With HSE06, we obtain for CrLu2O6 in I-42m a min. optical phonon freq. at Γ (imag. as negative) of 76.58 cm⁻¹.
With r²SCAN, we obtain for Au2NiSr in R3m a min. optical phonon freq. at Γ (imag. as negative) of 65.00 cm⁻¹.
With r²SCAN, we obtain for Mg2SiSeS3 in P1 a min. optical phonon freq. at Γ (imag. as negative) of 103.0 cm⁻¹.
With PBEsol, we obtain for HfTiIr2Zn2Ga2 in P-4m2 a min. optical phonon freq. at Γ (imag. as negative) of 70.21 cm⁻¹.
Calculations on zincblende AlSb (-2.4% biaxial strain in the (001) plane) with r²SCAN yield a min. optical phonon freq. at Γ (imag. as negative) of 322.7 cm⁻¹, a mean phonon thermal conductivity κph at a temperature of 300 K of 56.80 W/(m K), a phonon thermal conductivity κph in the plane normal to c at 300 K of 55.00 W/(m K), a phonon thermal conductivity along the c-axis at 300 K of 60.38 W/(m K) and an average lattice thermal conductivity of the isotopically pure crystal at 300 K of 58.74 W/(m K). In the lab, unstrained AlSb (F-43m) shows a thermal conductivity of 56 W/(m K) (300 K) and a thermal conductivity of 0.57 W/(cm K) (300 K, lattice part).
With PBEsol, we obtain for Ti2CoGa in F-43m a min. optical phonon freq. at Γ (imag. as negative) of 168.1 cm⁻¹.
With r²SCAN, we obtain for Ag2CO3 in P21/m (at 2.5 GPa) a min. optical phonon freq. at Γ (imag. as negative) of 17.82 cm⁻¹.
With HSE06, we obtain for Hg3La2Sr in P4/mmm a min. optical phonon freq. at Γ (imag. as negative) of 40.29 cm⁻¹.
Calculations on Ga2NP in P3m1 with PET-MAD-S 1.6 (machine-learned potential) yield a min. optical phonon freq. at Γ (imag. as negative) of 71.11 cm⁻¹.
Calculations on SiSn in P-6m2 (at 2 GPa) with GFN1-xTB (tight binding) yield a min. optical phonon freq. at Γ (imag. as negative) of 35.69 cm⁻¹.
With r²SCAN, we obtain for MgCd2S2Te in Imm2 a min. optical phonon freq. at Γ (imag. as negative) of 52.69 cm⁻¹.
With r²SCAN, we obtain for Cu8NiCo in P2/m a min. optical phonon freq. at Γ (imag. as negative) of 69.24 cm⁻¹.
With HSE03, we obtain for Ba4SSe3 in P4/mmm a min. optical phonon freq. at Γ (imag. as negative) of 40.48 cm⁻¹.
Calculations on RbScTe2 in P63/mmc (+1.6% biaxial strain in the (0001) plane) with PBEsol yield a min. optical phonon freq. at Γ (imag. as negative) of 31.79 cm⁻¹, an average high-frequency dielectric constant of 8.187 and a polarization-averaged long-wavelength refractive index of 2.861.
Calculations on Cd2SiO4 in I4/mmm with r²SCAN yield a min. optical phonon freq. at Γ (imag. as negative) of 101.6 cm⁻¹, an average high-frequency dielectric constant of 4.396, a polarization-averaged long-wavelength refractive index of 2.097 and a linear birefringence (e-ray index minus o-ray index) of -0.023. As measured, Cd2SiO4 (Fddd) has a size of the birefringence of 0.014 (at 589 nm).
With PBEsol, we obtain for SnZrO4 in I-4m2 (+1.6% biaxial strain in the (001) plane) a min. optical phonon freq. at Γ (imag. as negative) of 135.8 cm⁻¹, a mean phonon thermal conductivity κph at a temperature of 300 K of 17.97 W/(m K), a phonon thermal conductivity κph in the plane normal to c at 300 K of 21.49 W/(m K), a phonon thermal conductivity along the c-axis at 300 K of 10.91 W/(m K) and an average lattice thermal conductivity of the isotopically pure crystal at 300 K of 18.30 W/(m K).
With r²SCAN, we obtain for NaCsH4N2 in Pm a min. optical phonon freq. at Γ (imag. as negative) of -312.0 cm⁻¹, an average high-frequency dielectric constant of 2.464 and a polarization-averaged long-wavelength refractive index of 1.570.
With rVV10, we obtain for ZrWS2Se2 in P3m1 (+1.6% biaxial strain in the (0001) plane, other dimensions held) a min. optical phonon freq. at Γ (imag. as negative) of 18.65 cm⁻¹.
Calculations on Sn8PtCu in C222 with HSE06 yield a min. optical phonon freq. at Γ (imag. as negative) of 39.77 cm⁻¹.
Calculations on CuPt2W in P4/mmm (-1.5% biaxial strain in the (100) plane) with r²SCAN yield a min. optical phonon freq. at Γ (imag. as negative) of 102.8 cm⁻¹.
With PBEsol, we obtain for SnPd2Ti in I4/mmm a min. optical phonon freq. at Γ (imag. as negative) of 110.1 cm⁻¹.
With LDA, we obtain for SnMgSe2 in P63mc a min. optical phonon freq. at Γ (imag. as negative) of 21.45 cm⁻¹.
Calculations on V2TiSi2C5 in P3m1 with r²SCAN yield a min. optical phonon freq. at Γ (imag. as negative) of 77.16 cm⁻¹.
Calculations on Ba2SrRuS6 in R-3 with r²SCAN (remark: not the ground state; doubtful) yield a min. optical phonon freq. at Γ (imag. as negative) of -83.25 cm⁻¹.
Calculations on Ga2Tl2Se3Te in R3m (+0.8% biaxial strain in the (0001) plane) with r²SCAN+D3(BJ) yield a min. optical phonon freq. at Γ (imag. as negative) of 16.99 cm⁻¹.
Calculations on CsKLi2ZrSe4 in P2 (-1% uniaxial strain along [100]) with PBEsol yield a min. optical phonon freq. at Γ (imag. as negative) of 25.80 cm⁻¹, an average high-frequency dielectric constant of 4.260 and a polarization-averaged long-wavelength refractive index of 2.064.
With PBEsol, we obtain for CdAgLaSb2 in P3m1 (at 2 GPa) a min. optical phonon freq. at Γ (imag. as negative) of 44.95 cm⁻¹.
Calculations on NiAs-type TiS (-2.4% biaxial strain in the (10-10) plane) with HSE06 yield a min. optical phonon freq. at Γ (imag. as negative) of 267.2 cm⁻¹.
With PBEsol, we obtain for PdPtMgGe in Pmmm a min. optical phonon freq. at Γ (imag. as negative) of 63.53 cm⁻¹.
With PBEsol, we obtain for NaHS in I4/m (-2.4% biaxial strain in the (001) plane) a min. optical phonon freq. at Γ (imag. as negative) of 45.51 cm⁻¹, an average high-frequency dielectric constant of 3.963, a polarization-averaged long-wavelength refractive index of 1.991 and a linear birefringence (e-ray index minus o-ray index) of -0.181.
Calculations on Nb2VRh in P4/mmm with PET-OMat-S (machine-learned potential) yield a min. optical phonon freq. at Γ (imag. as negative) of 129.0 cm⁻¹.
Calculations on TiSe in P-6m2 with rVV10 yield a min. optical phonon freq. at Γ (imag. as negative) of 242.7 cm⁻¹.